Calculated properties

Compound	Space group	System	Method	Remark	Result	lab value
ZnGeN₂	P3m1	-	PBEsol	without LO-TO splitting	highest-frequency Γ mode without LO–TO splitting 776 cm-1	ZnGeN2 (Pna21): highest zone-centre phonon 785.9 cm⁻¹ (single crystal, polarized micro-Raman)
KNaGeF₆	F4̄3m	-1% isotropic strain within the (001) plane	PET-MAD-S 1.6+D3(BJ) (machine-learned potential)	without LO-TO splitting	highest-frequency Γ mode without LO–TO splitting 635 cm-1	-
Bi₂Te₃	R3̄m	-	PBE+D3(BJ)	-	theoretical smallest direct gap 0.254 eV	smallest direct gap 0.18 eV
marcasite-type RuP₂	-	-	HSE06	-	theoretical smallest direct gap 1.757 eV	-
ordered In₀.₅Al₀.₅N	P3m1	using the InGaN₂ cell parameters	WC	-	theoretical Eg 0.56 eV	In0.5Al0.5N (alloy, wurtzite, P63mc): optical gap 2.56 eV (film, sputtered on sapphire, degenerate n-type 10^20-10^21 cm-3, Burstein-Moss shifted)
ScBiFe₂O₆	R3	-	PET-OMat-S (machine-learned potential)	without LO-TO splitting	highest-frequency Γ mode without LO–TO splitting 608 cm-1	-
ScGaAlN₃	P3m1	-	PBEsol	-	bulk modulus 231 GPa	-
TiSnS4	P-3m1	+2.4% biaxial strain in the (0001) plane	LDA	-	energy difference ΔE with respect to the unstrained lattice 11.45 meV per atom; half-trace of the in-plane stress tensor (compression negative) 3.742 GPa	-